[r2SCAN] lutetium hafnate (Lu2Hf2O7) (C2/m): ΔE_f = -3.80 eV per atom
[PBEsol] CoPd (R-3m), at 3 GPa: m_L (most magnetic element) = 0.099 μ_B
[r2SCAN] Zr8OsRu (P-1), +1.6% uniaxial strain along [001]: distance from Os to its farthest first-shell neighbor = 2.835 Å, mean strain normal to the load axis = -0.464 %
[PET-OMat-S+D3(BJ) (machine-learned potential)] CH2N4 (P1): ΔE_f = 0.04 eV per atom [measured: formation enthalpy 0.3494 eV/atom (quoted from the NIST WebBook)]
[PBEsol+DMFT] NbCu7 (Fm-3m), +0.8% biaxial strain in the (001) plane: max. long-lived d moment (PM state) = 1.083 μ_B, maximum equal-time d-shell moment = 2.033 μ_B
[TASK] K2NiF4-type dicalcium germanate, +1.5% biaxial strain in the (001) plane: conduction-band effective mass = 0.49 m_e
[GAM] Cu4Ag2PdIn3Sn2 (Pm): calculated band-gap energy = 0.00 eV
[HSE06+D3] C6H14N2 (P2_1/c), +1.5% biaxial strain in the (001) plane: calculated band-gap energy = 5.78 eV
[PET-OMat-S (machine-learned potential)] HfGe (Pnma): ΔE_f = -0.63 eV per atom
[PBEsol] V2Cu3Ni3 (Pmmm), +1.2% uniaxial strain along [010]: volume per atom = 11.6 Å³/atom
[HSE06] CsHgN3O6 (R3), -4.5% biaxial strain in the (0001) plane, other dimensions held (remark: doubtful: two programs disagree under PBEsol): conduction-band effective mass = 0.53 m_e
[PET-OMat-S (machine-learned potential)] CrAu5 (C2/m), -2% uniaxial strain along [001]: volume per atom = 17.3 Å³/atom
[HSE06+D3] C4H5F3O3 (P-1), at 4.5 GPa: lattice constant a = 5.673 Å, unit-cell parameter b = 5.619 Å, lattice constant c = 8.820 Å, D_calc = 2.167 g/cm3, avg. NN distance r_NN = 1.168 Å, distance from carbon to the closest atom in its first coordination shell = 1.081 Å [measured: C4H5F3O3 (P-1): a = 5.863, b = 5.987, c = 9.609 Å (single crystal, 100 K, single-crystal X-ray diffraction, on the paper's own axes)]
[r2SCAN] Ti2FeNi9 (P4/mmm): bulk modulus B = 213 GPa
[B3LYP] Co2BO3F (R-3c) (remark: not the ground state): bulk modulus B = 84 GPa
[MACE-MPA-0 (machine-learned potential)] Ni2Pd5 (C2/m): ΔE_f = 0.03 eV per atom